Calculated properties

When cubic lead(II) titanate (Pm-3m, cubic) is calculated with PET-OMat-S+D3(BJ) (machine-learned potential), the volume is 12.3 Å3/atom. Experiment gives PbTiO3 (P4mm) a volume of 12.62 Å³/atom (298 K, diffraction).
We ran PET-OMAD-S (machine-learned potential) on orthorhombic LaNiGa<sub>2</sub> (Cmmm, orthorhombic) (under an applied pressure of 6 GPa) and found that its volume is 18.0 Å3/atom.
When ZrVMoSi6 (P2, No. 3) (+0.8% biaxial strain in the (001) plane) is calculated with PBEsol, the volume is 14.2 Å3/atom.
We ran PBEsol on HfNb4N5 (Immm) and found that its volume is 10.7 Å3/atom.
We ran PET-OMat-S (machine-learned potential) on RuIrSi4 (P4/mmm) (-1% biaxial strain in the (110) plane) (remark: doubtful: it relaxed to a cell whose proportions differ from the given one's by over 8%) and found that its volume is 15.5 Å3/atom.
When tetragonal H<sub>2</sub>O (dihydrogen monoxide) (P4<sub>2</sub>nm, tetragonal) is calculated with rev-vdW-DF2, the volume is 6.1 Å3/atom. Experimentally, H2O (R-3) has a volume of 8.45 Å³/atom (diffraction).
When GdInPb (P63/mmc) is calculated with PBE, the volume is 28.7 Å3/atom.
We ran SevenNet-0 (machine-learned potential) on orthorhombic FeCoB<sub>2</sub> (Amm2, orthorhombic) and found that its volume is 7.9 Å3/atom.
When rhombohedral ZrTiN<sub>2</sub> (R-3m, rhombohedral) is calculated with r2SCAN, the volume is 10.8 Å3/atom.
When MnIrSi (Pnma) is calculated with MACE-MPA-0 (machine-learned potential), the volume is 14.0 Å3/atom.
We ran MACE-MPA-0 (machine-learned potential) on tetragonal Ca<sub>2</sub>BiTaO<sub>6</sub> (P4/mmm, tetragonal) and found that its volume is 15.2 Å3/atom.
When monoclinic Sc<sub>3</sub>In<sub>2</sub>N<sub>5</sub> (C2/m, monoclinic) (under uniaxial strain of -0.75% in the [001] direction) is calculated with PET-OMat-S+D3(BJ) (machine-learned potential), the volume is 11.8 Å3/atom.
When TiSi2O6 (C222) (P2 order with 67% unlike pairs) is calculated with PBE+U, the volume is 16.2 Å3/atom.
We ran PBEsol on HfTeF2 (P4/mmm) and found that its volume is 23.0 Å3/atom.
We ran PBEsol on trigonal In<sub>2</sub>PSb (P3m1, trigonal) and found that its volume is 29.8 Å3/atom.
When trigonal PbMgS<sub>2</sub> (P3m1, trigonal) is calculated with LDA, the volume is 27.0 Å3/atom.